Simulation summary

With GGA-PBE, we obtain for Cs3NbAl2Si3 (P-62m, No. 189) a DOS near EF (about ±0.2 eV) of 0.972 states/eV per atom.

With GGA-PBE, we obtain for Pb3HgSe4 (R-3m, No. 166) a mass per unit volume of 8.277 g/cm³, an average nearest-neighbor distance of 3.039 Å, a unit-cell parameter a of 4.340 Å, a lattice parameter c of 41.99 Å and an average nearest-neighbor distance at the 6-coordinate Hg site of 2.953 Å.

With GGA-PBE, we obtain for PtAl5 (P4/mmm, No. 123) a (ρλ)_c of 13.56 10⁻¹⁶ Ω m².

Calculations on 1T'-TaTe2 (C2/m) (+2% uniaxial strain along [100], other dimensions held) with PBE+D3(BJ) yield a DOS near EF (about ±0.2 eV) of 0.358 states/eV per atom, a total energy per atom referenced to zero strain of 2.000 meV per atom and a uniaxial stress (+ tensile, − compressive) of 1.241 GPa.

With SevenNet-0 (machine-learned potential), we obtain for TaW3C2 (P6_3/mmc, No. 194) an elastic stiffness constant C44 of 32.91 GPa.

With GGA-PBE, we obtain for BaSrTi2O6 (Fm-3m, No. 225) (-3% uniaxial strain along [001]) a total energy per atom referenced to zero strain of 9.891 meV per atom and a uniaxial stress (+ tensile, − compressive) of -8.472 GPa.

Calculations on alpha-cristobalite SiO2 (P41212) with PET-OMat-S+D3(BJ) (machine-learned potential) yield a Voigt–Reuss–Hill shear modulus of 31.33 GPa, a VRH Young's modulus of 57.83 GPa, an elastic stiffness constant C11 of 41.81 GPa, an elastic stiffness constant C12 of 22.39 GPa, an elastic stiffness constant C13 of -4.42 GPa and an elastic stiffness constant C33 of 43.40 GPa. In the lab, it shows a shear modulus of 39.1 GPa (Hill average of Brillouin-scattering elastic constants), a Young's modulus of 65.2 GPa (Hill average of Brillouin-scattering elastic constants), a C11 of 59.4 GPa (Brillouin scattering), a C12 of 3.8 GPa (single crystal, Brillouin scattering), a C13 of -4.4 GPa (single crystal, Brillouin scattering) and a C33 of 42.4 GPa (single crystal, Brillouin scattering).

With r²SCAN, we obtain for Na2CO3 (C2/m, No. 12) (-1.5% biaxial strain in the (001) plane) (remark: without LO-TO splitting) a highest-frequency Γ mode without LO–TO splitting of 1469 cm^-1. Experiment gives Na2CO3 (C2/m) a highest zone-centre phonon of 1425 cm⁻¹ (film, 80 K, infrared absorption).

Calculations on Mn2FeCo (P4/mmm, No. 123) (+2% uniaxial strain along [001]) with GGA-PBEsol yield a cell volume per atom of 10.9 A^3/atom.

Calculations on InGaSbAs (P3m1, No. 156) with DFT-LDA yield a ΔEf of -0.09 eV/atom.

Calculations on MnTe (P6_3/mmc, No. 194) (+3.6% biaxial strain in the (0001) plane, other dimensions held) with GGA-PBEsol yield an average nearest-neighbor distance of 2.835 Å, a shortest Mn nearest-neighbour distance of 2.835 Å and a distance from Mn to its farthest first-shell neighbor of 3.095 Å.

Calculations on beta-GaN (+2.25% uniaxial strain along [001], other dimensions held) with DFT-LDA yield an electron effective mass of 0.13 m₀. In experiments on unstrained GaN (zincblende, F-43m), the electron mass is 0.15 m_e (band edge).